DFT results

LiZr4Rh4Cu3Sn4 (space group P-43m) by r²SCAN+rVV10 -> bulk elastic modulus 159 GPa
Cu2ZnSiTe2S2 (space group C2, monoclinic) by r²SCAN -> bulk elastic modulus 69 GPa
beryllium molybdenum nitride (BeMoN2) (space group R3m, rhombohedral) by r²SCAN+rVV10 -> magnetic moment per atom 0.0 μB per atom
barium lanthanum aluminum oxide (BaLaAlO4) (space group P212121, orthorhombic), temperature: 600 by Boltzmann equation in PET-MAD, on a structure that the potential relaxed and DFT didn't -> average lattice thermal conductivity at 600 K from the Boltzmann transport equation with a machine-learned potential 1.27 W/mK, lattice thermal conductivity along the most conductive direction at 600 K from the Boltzmann transport equation with a machine-learned potential 1.34 W/mK, lattice contribution to the thermal conductivity at 600 K, minimized over direction (Boltzmann equation, ML interatomic potential) 1.18 W/mK, ratio of κL along the most conductive direction to that along the least conductive at 600 K (Boltzmann transport, ML interatomic potential) 1.14, average isotopically pure lattice thermal conductivity at 600 K (BTE, machine-learning potential) 1.27 W/mK, average phonon linewidth-to-frequency ratio at 600 K from the Boltzmann transport equation with a machine-learned interatomic potential 5.57 %
MgGa2S4 (space group R-3m) by HSE06+D3 -> atomic volume 20 A^3/atom [measured: MgGa2S4 (C2/c): volume 20.81 Å³/atom (diffraction)]
FeCoNi2 intermetallic (space group I4/mmm, tetragonal), (111)-oriented surface by r²SCAN -> work function φ 4.5 eV
hafnium tantalum niobium carbide (HfTa9Nb2C6) (space group P31m, trigonal) by r²SCAN -> shear modulus of elasticity 147 GPa, modulus of elasticity 370 GPa
scandium selenide (ScSe5) (space group Cmcm, orthorhombic) by r²SCAN+rVV10 -> ΔHf -0.7 eV atom⁻¹
titanium nitride (Ti3N) (space group R-3c, rhombohedral) by r²SCAN -> bulk elastic modulus 167 GPa
gallium molybdenum oxide (Ga2MoO6) (space group P42/mnm, tetragonal) by r²SCAN -> ρ 5.93 g/cm^3, cohesive energy (E_coh) 5.16 eV atom⁻¹
SrBe(CN2)2 (space group Ccce, orthorhombic) by r²SCANh -> atomic volume 11 A^3/atom
t-triiron boride(100) surface (space group I-4, tetragonal) by r²SCAN -> specific surface energy 2.6 J m⁻²
copper aluminum dioxide (space group P63/mmc, hexagonal) by r²SCAN+U -> magnetic moment per atom 0.0 μB per atom
cesium rubidium hafnium oxide (CsRbHfO3) (space group C2/c, monoclinic) by r²SCAN -> ΔHf -2.7 eV atom⁻¹
nickel aluminum silicide (Ni4AlSi3) (space group R3, rhombohedral), wavelength: 1240, thickness: 10 by r²SCAN, from the optical spectrum -> Drude plasma energy ħω_p 3.14 eV
strontium copper tantalum oxide (Sr2CuTaO6) (space group C2/m, monoclinic) by r²SCAN+U -> computed Kane energy at the minimum direct band gap 0.00 eV, computed absorption onset relative to the band gap 0.13 eV, Δn at 589 nm 0.345, refractive index at a wavelength of 589 nm 1.72